Computed values

Compound; Space group; System; Theory; Result; measured
lanthanum tantalate; C2/c; -; HSE06; theoretical band gap 5.69 eV; -
silicon monotelluride; R3m; -; PBE; total magnetic moment per atom 0.00 Bohr magnetons per atom; -
SrAg4Sb2; R-3m; -; PBE; "density 7.56 g/cm^3; energy above the convex hull of competing phases 12 meV atom⁻¹; cohesive energy 2.76 eV atom⁻¹; D(EF) 0.141 per eV per atom"; -
BaMoO3; P4/mmm; -; r²SCAN+U; "density 6.86 g/cm^3; energy above the convex hull of competing phases -55 meV atom⁻¹"; BaMoO3 (cubic perovskite, Pm-3m): density 7.08 g/cm³ (theoretical density)
Sr2MoO4; Immm; -; r²SCAN+U; atomic volume 14.3 Å³ per atom; -
Sc3In; Pm-3m; -; r2SCAN; ΔHf -0.36 eV atom⁻¹; -
lead sulfate; I-42m; -; r2SCAN; "density 5.68 g/cm^3; cohesive energy 4.43 eV atom⁻¹"; "PbSO4 (Pnma): cohesive energy 2390.4 kJ/mol (298.15 K, atomisation enthalpy at 298 K); PbSO4 (anglesite, Pnma): density 6.2 g/cm³ (given as specific gravity)"
VNICl3; P-1; -; HSE06; theoretical Eg^dir 2.43 eV; -
Ti2CoB2; P4/mbm; -; r2SCAN; "modulus of rigidity 157 GPa; E-modulus 377 GPa"; -
NbAlB4; P6/mmm; -; r2SCAN; total magnetic moment per atom 0.00 Bohr magnetons per atom; -
perovskite BaZrS3; Pnma; -; PBE; total magnetic moment per atom 0.00 Bohr magnetons per atom; -
Pt4Cu3Al; I4/mmm; -; r2SCAN; atomic volume 13.6 Å³ per atom; -
CuAu-I ordered InGaAs2; -; -; r2SCAN; ΔHf -0.40 eV atom⁻¹; -
NiRhF7; C222_1; -; r²SCAN+U; total magnetic moment per atom 0.00 Bohr magnetons per atom; -
Ca2LaTi2N5; I4/mmm; -; r2SCAN; atomic volume 14.5 Å³ per atom; -
dibarium ferrite; I-42m; element: Fe; r²SCAN+U+V (U and V by linear response); maximum local magnetic moment (r2SCAN+U+V) 3.72 μB; -
magnesium sulfide; Pm-3n; -; r2SCAN; ΔHf -1.56 eV atom⁻¹; MgS (rock salt, Fm-3m): formation enthalpy -346 kJ/mol
LiTiCl3; R3c; -; r²SCAN+U+rVV10; "largest atom-resolved magnetic moment 1.58 μB; spontaneous magnetization 0.23 T; energy of the lowest non-ferromagnetic order relative to the ferromagnetic state 3 meV per magnetic atom"; -
Cs2TlInF6; Fm-3m; -; PBE0; total magnetic moment per atom 0.00 Bohr magnetons per atom; -
Pt3AgZn4; I4/mmm; -; r2SCAN; ΔHf -0.49 eV atom⁻¹; -
LiMnTiO4; C2/c; -; PBE; total magnetic moment per atom 0.00 Bohr magnetons per atom; -
zirconium tetrafluoride; P2_1/c; -; r²SCAN0; atomic volume 11.8 Å³ per atom; ZrF4 (P42/m): volume 12.04 Å³/atom (293 K, diffraction)
cobalt sulfarsenide; Pca2_1; -; PBE; theoretical Eg^dir 1.06 eV; -
FeVS2; P-3m1; -; r2SCAN; "density 4.53 g/cm^3; energy above the convex hull of competing phases 66 meV atom⁻¹; cohesive energy 4.68 eV atom⁻¹"; -